DFT results

Formula; Space group; Case; Method; Result; measured
tetragonal WLa₂O₆; I4̄2m, #121; -; PBE0; "calculated Eg^dir 6.59 eV; volumetric mass density 6.20 g/cm3; energy relative to the most stable decomposition products 95 meV per atom"; -
In4GeS4; Pa-3; -; a photovoltaic cell's simulation (drift-diffusion, with HSE06's gap and AMSET on r²SCAN's bands); "optical-to-electrical conversion efficiency under 405 nm laser irradiation 44.6 %; fill factor (FF) under a 405 nm laser 88 %; Jsc/Pin (405 nm laser) 323 mA/W; Voc under 405 nm laser irradiation 1.57 V"; -
Ti3InN; Pm-3m; -; DFT-r2SCAN; "max. atomic moment 0.38 μ_B; magnetization 0.00 T; magnitude of the spin polarization at the Fermi level 0.00 %; ferromagnetic stabilization energy relative to the lowest competing magnetic order -8 meV per magnetic atom"; -
ZnBeO2; Pmc21; -; DFT-r2SCAN; formation enthalpy -2.25 eV per atom; -
rhombohedral ordered YTe₀.₅Se₀.₅ (022̄1); R3m, #160; -; DFT-r2SCAN; surface formation energy 0.92 J m-2; -
orthorhombic PbNi₂Sc₂ (041); Cmmm, #65; spin polarisation off; DFT-r2SCAN; vacuum work function 3.85 eV; -
orthorhombic Pb₂ScSbO₆ (lead scandium antimonate); Imm2, #44; -; DFT-HSE06; calculated band-gap energy 3.99 eV; -
triclinic Sc₄Zr₃O₁₂ (scandium zirconate); P1̄, #2; (014̄) face; DFT-r2SCAN; surface formation energy 1.15 J m-2; -
orthorhombic Mn₅B₆; Cmmm, #65; -; DFT-r2SCAN; "volumetric mass density 6.24 g/cm3; energy relative to the most stable decomposition products 17 meV per atom; energy of cohesion 5.26 eV per atom; density of states at the Fermi level 0.29 per eV per atom"; -
KMgH3; Pm-3m; -; DFT-r2SCAN; V/N 12.7 Å³ per atom; volume 13.04 Å³/atom (diffraction)
trigonal Na₂MgS₂O₈; P3̄, #147; -; DFT-HSE06; calculated Eg^dir 7.26 eV; -
tetragonal Si₃As₄; I4̄2m, #121; -; DFT-HSE06; calculated band-gap energy 0.71 eV; -
tetragonal Ni₄Fe; I4/m, #87; -; DFT-r2SCAN; V/N 10.8 Å³ per atom; -
monoclinic In₂Ag₂SeS₃; C2, #5; -; r²SCAN+rVV10; net magnetic moment μ 0.00 Bohr magnetons per atom; -
tetragonal CdYCaNaF₈; I4̄m2, #119; -; DFT-r2SCAN; formation enthalpy -3.68 eV per atom; -
monoclinic HfSi₂O₆; C2/c, #15; -; DFT-r2SCAN; "shear modulus G 62 GPa; Young's modulus E 155 GPa"; -